PBE gives Ir$_6$Ga$_2$B in I4/m, tetragonal an E$_{form}$ of -0.2 eV per atom.
HSE06 with spin-orbit coupling predicts that K2PdAs2 in Cmcm has a computed energy gap of 1.6 eV.
r2SCAN predicts that LaPtAl in P$\bar{6}$m2, hexagonal has a net magnetization of 0.0 Bohr magnetons per atom.
r2SCAN predicts that GdPtAl$_2$ in Cmcm, orthorhombic has a calculated density of 8.68 g/cc, an atomisation energy per atom of 5.25 eV per atom and a DOS at the Fermi level of 0.39 per eV per atom.
HSE06 gives TlInS$_2$ in I$\bar{4}$m2, tetragonal a computed E$_g$ (direct) of 2.46 eV. In the lab, TlInS2 (layered, C2/c) shows a smallest direct gap of 2.58 eV (10 K, absorption and reflection spectroscopy).
DD-r2SCANH with spin-orbit coupling gives Cs2PdI2Cl4 in I4/mmm a computed energy gap of 1.4 eV.
r2SCAN+U predicts that MnZrV$_2$O$_8$ in C2/m, monoclinic has an E$_{form}$ of -2.7 eV per atom.
HSE06 predicts that BaYCuSe3 in Cmcm has a computed energy gap of 1.8 eV.
r2SCAN gives LuPaO$_4$ in R$\bar{3}$m, rhombohedral a calculated density of 10.23 g/cc, a ΔE vs. competing phases of 16 meV per atom and an atomisation energy per atom of 7.60 eV per atom.
r2SCAN gives KPt$_3$Si in Cmcm, orthorhombic a net magnetization of 0.0 Bohr magnetons per atom.
HSE06 gives Cs$_2$LiYBi$_2$ in Ibam, orthorhombic a computed E$_g$ (direct) of 1.47 eV.
PBE gives MnSbO3 in C2/c a calculated density of 5.78 g/cc, a ΔE vs. competing phases of 92 meV per atom, an atomisation energy per atom of 4.57 eV per atom and a DOS at the Fermi level of 0.11 per eV per atom.
r2SCAN+rVV10 predicts that KTl$_2$Ag$_3$S$_3$ in P4/nmm, tetragonal has a net magnetization of 0.0 Bohr magnetons per atom.
r2SCAN gives HfCuGe in P63/mmc (no spin) a shear elastic modulus of 75 GPa and a Young's modulus E of 192 GPa.
r2SCAN gives NaAl$_2$PS$_6$ in I4/mcm, tetragonal an incompressibility of 19 GPa.
r2SCAN+rVV10 predicts that RbIn$_4$I$_5$ in P4/mmm, tetragonal has an atomic volume of 37 Å³ per atom.
PBE predicts that CrSi in Pm$\bar{3}$m, cubic (no spin) has a computed energy gap of 0.0 eV. In the lab, CrSi (P213) shows a band gap of 0 eV (metallic, no gap).
r2SCAN gives Y$_2$NiPt in Amm2, orthorhombic a net magnetization of 0.0 Bohr magnetons per atom.
r2SCAN gives Ba2Cd3Bi4 in Cmce a computed energy gap of 0.0 eV.
an optimally tuned hybrid (PBE-based, with a spin-orbit correction) predicts that SrBi$_2$O$_6$ in P6$_3$/mcm, hexagonal has a computed lowest direct band gap minus fundamental band gap from the optimally tuned hybrid of 0.27 eV.
r2SCAN gives Cs4VSiP4 in P42/m an atomic volume of 35 Å³ per atom.
r2SCAN+U gives Ba$_2$Sr$_3$Mn$_5$O$_{15}$ in P4/mmm, tetragonal a net magnetization of 0.0 Bohr magnetons per atom.
r2SCAN+U gives Sr2NiPoO6 in P21/c an E$_{form}$ of -2.0 eV per atom.
r2SCAN gives LuFeCo$_5$P$_4$ in Amm2, orthorhombic an atomic volume of 11 Å³ per atom.